LaYTe [I4/mmm, #139] by linear response in PBEsol → electron-phonon interaction constant λ 0.44
C15 CaPt2 [Fd-3m, #227] by linear response in r2SCAN → electron-phonon interaction constant λ 0.49
CoCuBe2 [P4/mmm, #123] by linear response in PBEsol → electron-phonon interaction constant λ 0.18
ZrRu2Si2 [I4/mmm] by linear response in PBEsol → electron-phonon interaction constant λ 0.42
La2Ru4BP3 [P4mm, #99] by linear response in r2SCAN → electron-phonon interaction constant λ 0.51
NaCu2P2 [I4/mmm, #139] by linear response in PBEsol → electron-phonon interaction constant λ 0.19
antiperovskite La3InN [Pm-3m, #221] by linear response in PBEsol → electron-phonon interaction constant λ 0.37
PdBi2 [Pa-3, #205] by linear response in PBEsol → electron-phonon interaction constant λ 0.46; vs measured: PdBi2 (alpha, monoclinic centrosymmetric, C2/m): electron–phonon coupling constant 0.54 (single crystal, by McMillan's formula, heat capacity with McMillan analysis)
La2Yb [Immm, #71] by linear response in PBEsol → electron-phonon interaction constant λ 0.99
PdBiSb [P2_13, #198] by linear response in PBEsol → electron-phonon interaction constant λ 0.39
LaAgCd [P-62m] by linear response in PBEsol → electron-phonon interaction constant λ 0.66
Li2Mg3As3 [I-4m2] by linear response in PBEsol → electron-phonon interaction constant λ 0.56